Simulation summary

## zinc(II) sulfide (space group P3m1), +2% biaxial strain parallel to (10-10), zero out-of-plane strain
GGA-PBEsol results
remark: without LO-TO splitting
highest zone-center phonon frequency: 323 cm-1
measured: unstrained ZnS (F-43m): highest zone-centre phonon = 278 cm⁻¹ (at 16 K, by Raman scattering)

## Al₂SiO₅ (space group Cmcm)
r2SCAN+D3(BJ) results
volume: 9 Å³/atom
measured: Al2SiO5 (P-1): volume = 9.19 Å³/atom (diffraction)

## Mg₂CaSe₃ (space group Immm)
TASK results
remark: doubtful
mean electron effective mass: 0.42 m_e

## CdZn₅Te₅Se (space group Cm)
HSE results
volume: 29 Å³/atom

## Sn₂Au₂CuAg₃ (space group Amm2)
GGA-PBEsol results
bulk modulus: 109 GPa

## RhNb (space group P4/mmm)
r²SCAN results
volume: 16 Å³/atom
measured: volume = 15.38 Å³/atom (diffraction)

## CaSrNBr (space group P6₃mc)
GGA-PBEsol results
shear modulus (Hill average): 33.15 GPa
Young's modulus (Hill average): 82.86 GPa
elastic constant C11: 105.5 GPa
elastic constant C12: 36.52 GPa
elastic constant C13: 27.41 GPa

## MgCdZnTe2Se (space group C2)
r²SCAN results
mean distance from Se to its 4 nearest neighbours: 2.570 Å
mean distance from Te to its 4 nearest neighbours: 2.764 Å